Within HSE06 hybrid DFT, BaLaAuS3 [Pnma] is found to have a calculated energy gap of 2.34 eV. Within r2SCAN meta-GGA, TiNb4C4 [I4/m] is found to have a G-modulus of 153 GPa and a Young's modulus of elasticity of 376 GPa. Within GW (G0W0@r²SCAN), La2W2O9 [P-1] (start: r²SCAN) is found to have a calculated energy gap of 4.93 eV. Within r²SCAN+rVV10, monoclinic Cd4SiS6 [Cc, no. 9] is found to have a bulk modulus B_0 of 45 GPa. monoclinic Ag2InGaTe2Se2 [C2, no. 5] was studied in r²SCAN+rVV10, where its lightest principal electron mass equals 0.08 m_e, its electron effective mass in the heaviest direction equals 0.10 m_e, its energy separation to the next conduction band at the CBM equals 1.92 eV, its minimum interband spacing to the next-higher band over near-edge electron states equals 1.82 eV, its absolute CBM offset between spin channels equals 0.00 eV and its hole effective mass in the lightest direction equals 0.61 m_e. monoclinic Li5SnP3 [C2/c, no. 15] was studied in r2SCAN meta-GGA, where its G-modulus equals 34 GPa and its Young's modulus of elasticity equals 81 GPa. RbLi2PS4 [I-42m] was studied in DD-r²SCANH with spin-orbit coupling, where its smallest vertical gap relative to the band gap E_g, both from DD-r2SCANH equals 0.00 eV. Within r2SCAN meta-GGA, the (111) surface of L12 ZrAl3 [Pm-3m] is found to have an electron work function of 4.39 eV. As measured, ZrAl3 (phase not stated) has a work function of 3.31 eV (1400 K, approximate). Within r2SCAN meta-GGA, wurtzite boron phosphide is found to have a G-modulus of 174 GPa and a Young's modulus of elasticity of 389 GPa. Experimentally, BP (F-43m) has a shear modulus of 136 GPa and a Young's modulus of 324 GPa. Within r²SCAN+rVV10, monoclinic AgAuTe4 [P2/c, no. 13] is found to have a crystal elongation from the Wulff construction of 1.26, a flatness of the crystal's equilibrium form of 1.445, a Wulff area ratio A_{hkl}/A_total for the dominant form of 33 %, an average surface energy γ_avg of the Wulff particle of 0.46 J/m², a formation energy of a 5 nm nanoparticle of 0.032 eV per atom and a sphericity Ψ of the equilibrium particle shape of 0.90. Within r²SCAN+rVV10, BaSnF4 [P4/nmm] is found to have a density of 5.49 g/cc, a ΔE vs. competing phases of -40 meV/atom and a cohesive energy of 4.93 eV per atom. In experiments on BaSnF4 (P4/nmm), the density is 5.15 g/cm³ (tetragonal, X-ray density). MnRu3 [P63/mmc] was studied in r2SCAN meta-GGA, where its density equals 11.04 g/cc, its ΔE vs. competing phases equals 34 meV/atom, its cohesive energy equals 5.55 eV per atom and its D(E_F) equals 0.70 per eV per atom. orthorhombic ScCoSi [Pnma, no. 62] was studied in DFT (PBEsol), where its density equals 5.16 g/cc, its ΔE vs. competing phases equals -67 meV/atom and its D(E_F) equals 0.50 per eV per atom. Within r2SCAN meta-GGA, the (10-1) surface plane of monoclinic Zr2NiCu [P21/m, no. 11] is found to have a r²SCAN adsorption energy of H of -0.77 eV, a r²SCAN adsorption energy of N of -2.21 eV and a difference in adsorption energies (H minus N) at the r²SCAN level of 1.44 eV. m-Ni4B3 was studied in r2SCAN meta-GGA, where its G-modulus equals 101 GPa and its Young's modulus of elasticity equals 265 GPa. Within the study of a defect in DD-RSH-CAM (with r²SCAN's lattice and size correction), a Co interstitial in tetragonal Cd2GeSiP4 [I-4, no. 82] is found to have a DD-RSH-CAM donor ionization energy of 0.25 eV and a distance of the deepest charge transition level from the closer band edge, calculated with DD-RSH-CAM of 0.96 eV. Within HSE06 with spin-orbit coupling, Cd2OS [I-42d] is found to have a calculated energy gap of 1.32 eV. Within r²SCAN+rVV10, wurtzite cadmium sulfide is found to have a density of 4.79 g/cc, a ΔE vs. competing phases of -395 meV/atom and a cohesive energy of 2.99 eV per atom. As measured, CdS (P63mc) has a density of 4.82 g/cm³ (hexagonal, 298 K) and a cohesive energy of 538 kJ/mol (heats of formation). Within r2SCAN meta-GGA, the (010) surface plane of orthorhombic Co3Ni13 [Amm2, no. 38] is found to have a surface formation energy of 2.11 J/m². monoclinic ordered GeSe0.5S0.5 [P21/m, no. 11] was studied in evGW0 from r²SCAN, where its minimum direct band gap (evGW0) equals 1.77 eV. Experiment gives GeSe0.5S0.5 (alloy, Pnma) a smallest direct gap of 1.38 eV (polarised absorption and photoreflectance). Within r2SCAN meta-GGA, the (201) surface plane of tetragonal Gd2Pd2In [P4/mbm, no. 127] is found to have a surface formation energy of 1.08 J/m². orthorhombic ZnGaPbSb3 [Imm2, no. 44] was studied in r²SCAN+rVV10, where its G-modulus equals 23 GPa and its Young's modulus of elasticity equals 61 GPa. Sc3NiSi3 [C2/m] was studied in r²SCAN+rVV10, where its bulk modulus B_0 equals 121 GPa. Within the study of a defect (r²SCAN, against HSE06's band edges), a vacant O site in zircon-type scandium phosphate [I41/amd, no. 141] is found to have an O vacancy formation energy under O-poor conditions with the Fermi level at mid-gap of 1.31 eV.